crystal; space group; case; lab value; method; remark; result
rhombohedral Ba4Mo2O12Re; R-3m; -; -; r2SCAN+U, by a search for non-collinear orders; -; net moment with spins free to turn 0.00 μB per formula unit
Bi3NiO6; P-1; -; -; r2SCAN+U+rVV10; -; energy of formation -1.26 eV/atom
trigonal CCo3Ni3; P-31m; (0001)-oriented surface; -; DFT (r2SCAN); -; work function 5.11 eV
trigonal Se5SnW; P3; -; -; r2SCAN+rVV10; -; energy of formation -0.36 eV/atom
triclinic CuFeMgO6Ru; P1; -; -; DFT (r2SCAN); -; calculated band gap 0.65 eV
Al7C; R-3m; -; -; DFT (r2SCAN); -; "density 2.79 g/cm³; energy above competing phases 135 meV/atom; cohesive energy 4.02 eV/atom; states at Fermi level 0.32 per eV per atom"
tetragonal O8Ti3V2; P42/nnm; -; -; r2SCAN+U; -; calculated band gap 0.31 eV
monoclinic Al2O4V; C2/m; -; -; r2SCAN+U; -; "density 4.16 g/cm³; energy above competing phases 50 meV/atom"
monoclinic HfN5SrY3; C2/c; -; -; DFT (r2SCAN); -; "density 6.87 g/cm³; energy above competing phases 14 meV/atom; cohesive energy 6.25 eV/atom"
Al2B5; P-3m1; -; -; DFT (r2SCAN); -; volume 8.8 Å³/atom
BeSc3C2F3; P63mc; -; -; DFT (r2SCAN); -; "density 3.57 g/cm³; energy above competing phases 84 meV/atom; cohesive energy 5.96 eV/atom"
P4S10; Cc; -; -; r2SCAN+D4; -; volume 29.9 Å³/atom
ScNi3B; Pm-3m; (110) surface, no spin; -; DFT (r2SCAN); perhaps lowered by a distortion; surface energy 2.03 J/m2
triclinic Cu3NiO4; P-1; -; -; r2SCAN+U; -; energy of formation -0.90 eV/atom
cubic InMn2Mo; Fm-3m; -; -; DFT-PBEsol; -; "largest atomic moment 1.82 μB; magnetisation 0.21 T; size of the spin polarisation at Fermi level 48 %; lead of parallel spins over the best other order 11 meV per magnetic atom"
trigonal AlCo2Si2; P-3m1; -; -; DFT (r2SCAN); -; "shear modulus 113 GPa; Young's modulus 285 GPa"
tetragonal B2S; I41/amd; -; -; DFT (r2SCAN); -; "density 2.92 g/cm³; energy above competing phases 212 meV/atom; cohesive energy 5.30 eV/atom"
Ir3B; R-3c; (11-23) surface; -; DFT (r2SCAN); -; work function 5.46 eV
Ga2Cr2VO8; C2/m; -; -; r2SCAN+U; -; energy of formation -2.33 eV/atom
trigonal Co3NiU5; P3m1; (11-20)-oriented surface; -; DFT (r2SCAN); -; surface energy 1.77 J/m2
SrLa3SbSe4; P21/m; -; -; DFT (r2SCAN); -; energy of formation -2.12 eV/atom
A15 Nb3Si; -; (100)-oriented surface; -; DFT (r2SCAN); -; surface energy 2.27 J/m2
Cr3Si-type AlNb3; -; -; bulk modulus 177 GPa (powder); DFT (r2SCAN); -; bulk modulus 168 GPa
orthorhombic ordered ScVSn0.25Ge0.75; Amm2; -; -; DFT (r2SCAN); the magnetic order is undecided; net moment 0.00 μB/atom